First-principles data

Q: What does DFT-r2SCAN give for a neutral Cr-on-Al antisite in La3CrAl3Ge2 (space group P31m) (27-atom cell, from the pure elements) (remark: doubtful)?
A: The defect formation enthalpy ΔHf is 1.23 eV.

Task: estimate the DFT-HSE06 result for the (001) surface of Ca2SiO4 (space group C2/c) (8.9 Å film).
Answer: electron affinity 2.08 eV

Task: estimate the DFT-HSE06 result for Ga4AlN3P2 (space group C2).
Answer: theoretical lowest direct band-gap energy E_dir 2.412 eV and hole effective mass (harmonic mean over directions) 0.435 m0

Q: What does DFT-PBEsol give for LaZnAl (space group Pnma, orthorhombic)?
A: The E_form is -0.42 eV/atom.

Task: estimate the DFT-PBEsol result for Ta4NbW (space group P4/mmm).
Answer: incompressibility 221 GPa

Task: estimate the optB88-vdW result for a 2D sheet of epsilon-InSe (space group P-6m2, hexagonal) (2 layers thick).
Answer: electron affinity 4.86 eV
As measured, InSe (layered, R3m) has an electron affinity of 4.45 eV (few layers).

Task: estimate the DFT-r2SCAN result for the GeSiC(100) surface (space group I-4m2, tetragonal) (8.3 Å thick film).
Answer: N(E) within ~0.2 eV of EF 0.193 states/eV per atom

Task: estimate the PET-OMat-S (machine-learned potential) result for CoNi5Al9 (space group R3, rhombohedral).
Answer: E_form -0.59 eV/atom

Q: What does DFT-r2SCAN give for a neutral indium self-interstitial in SrMg6In6 (space group C2/m, monoclinic) (26 atoms per supercell)?
A: The maximum host-atom displacement is 1.286 angstrom.

Q: What does rMS-RPBEl give for the La2Ni2Ga(100) surface (space group Cmmm, orthorhombic) (7.9 Å thick film)?
A: The theoretical electronic band gap is 0.00 eV.

Task: estimate the DFT-PBEsol result for Nb2Co2SiGe (space group P-4m2, tetragonal).
Answer: atomic volume 14.7 Å³/atom

Task: estimate the DFT-PBEsol result for CaRuB (space group P4/nmm, tetragonal).
Answer: E_form -0.29 eV/atom